## SrScAgTe3 in Cmcm
DFT (PBEsol) results
remark: without LO-TO splitting
highest zone-center phonon: 211 cm-1

## Y2Ir2Cu in Immm, #71
HSE06 hybrid DFT results
elastic Debye temperature: 239.7 K

## ordered PbGe0.5Sn0.5 in R-3m, #166
DFT (PBEsol) results
remark: without LO-TO splitting
highest zone-center phonon: 225 cm-1

## SbGa3N2As2 in P3m1, #156
PET-MAD-S 1.6 (machine-learned potential) results
remark: doubtful: this method may have relaxed the cell to another structure than the given one
bulk modulus: 53 GPa

## La4IrZn3 in P4/mmm, #123
HSE06 hybrid DFT results
bulk modulus: 59 GPa

## H2InBr5 in P1, #1, same cell size and shape as H2GaBr5
HSE06+D3(BJ) results
theoretical smallest direct gap: 3.986 eV

## Li2O in Pnma, -2.4% biaxial strain in the (001) plane
vdW-DF3-opt1 results
volume: 7.3 Å³/atom
experiment: unstrained Li2O (Fm-3m): volume 8.18 Å³/atom (diffraction)

## Ba2MnTeO6 in Fm-3m, #225, +1.5% biaxial strain in (001), no Poisson relaxation
PBE0 results
remark: not the ground state
lowest optical phonon at the zone centre (negative if imaginary): 88.77 cm⁻¹

## Ba3Ti2S6 in I4/mmm, -0.5% biaxial strain in the (001) plane
HSE06 hybrid DFT results
remark: doubtful
volume: 25.1 Å³/atom

## ordered Cd0.75Zn0.25S in I-42m, #121
DFT (PBEsol) results
lowest optical phonon at the zone centre (negative if imaginary): 57.79 cm⁻¹

## BaZnSn in Cmcm, #63
HISS results
theoretical band gap: 0.00 eV

## MgZr6Al in P4/mmm, #123
HSE06 hybrid DFT results
remark: without LO-TO splitting
highest zone-center phonon: 261 cm-1

## Ga2Al2N3P in Pmm2
HSE06 hybrid DFT results
theoretical smallest direct gap: 0.590 eV

## Cs2SrCd2S4 in C2/m
HSE06 hybrid DFT results
theoretical band gap: 2.93 eV

## BaPtSi3 in I4mm, #107
r2SCAN meta-GGA results
density of states within about 0.2 eV of the Fermi level: 0.328 states/eV per atom
Drude plasma energy (mean over directions): 4.663 eV
Drude plasma energy (in the basal plane): 5.045 eV
Drude plasma energy (along c): 3.787 eV
resistivity times mean free path, ρλ (mean over directions): 16.71 10⁻¹⁶ Ω m²
resistivity times mean free path, ρλ (in the basal plane): 14.73 10⁻¹⁶ Ω m²

## Ca2MgNSb in P4/mmm, #123
PET-OMat-S (machine-learned potential) results
shear modulus (Hill average): 47.51 GPa
Young's modulus (Hill average): 112.7 GPa
elastic constant C11: 117.2 GPa
elastic constant C12: 15.09 GPa
elastic constant C13: 40.09 GPa
elastic constant C33: 114.7 GPa

## La3Zn2Ga in Cmmm, #65
r2SCAN meta-GGA results
volume: 26.6 Å³/atom

## HfTi2NbN4 in Pmm2, #25
r2SCAN meta-GGA results
density of states within about 0.2 eV of the Fermi level: 0.428 states/eV per atom

## ScCo2Zr in Fm-3m, #225
HSE03 results
lowest optical phonon at the zone centre (negative if imaginary): 177.4 cm⁻¹

## scheelite-type lutetium orthovanadate, +1.2% isotropic strain within the (110) plane
DFT (PBEsol) results
lowest optical phonon at the zone centre (negative if imaginary): 105.8 cm⁻¹
mean electronic relative permittivity: 5.292
long-wavelength refractive index (mean over directions): 2.300

## Pt6AuAs in Fm-3m
r2SCAN meta-GGA results
density of states within about 0.2 eV of the Fermi level: 0.930 states/eV per atom

## Y2Cu3Al in Cm
HSE06 hybrid DFT results
theoretical band gap: 0.00 eV

## K2InGaS4 in I-4, #82
HSE06 hybrid DFT results
volume: 27.6 Å³/atom

## Cd2Zn3S2Te3 in R3m, #160, +1.6% isotropic strain within the (0001) plane
DFT (PBEsol) results
energy relative to the unstrained cell: 3.932 meV/atom
mean in-plane stress, positive in tension: 1.457 GPa